Task: estimate the PBE result for a two-dimensional crystal of MoSeTe.
Answer: lattice parameter a 3.436 Å, mean nearest-neighbour (NN) spacing 2.614 Å, distance between the outermost atomic planes 3.483 Å, shortest center-to-vertex distance in the Mo coordination polyhedron 2.559 Å and longest Mo–X distance (X = first-shell neighbor) 2.724 Å

In the lab, LaCuGa3 (I4mm) shows a volume of 19.17 Å³/atom (293 K, diffraction).
Q: What does LDA give for LaCuGa$_3$ [I$\bar{4}$m2]?
A: The average volume per atom is 18.0 A^3/atom.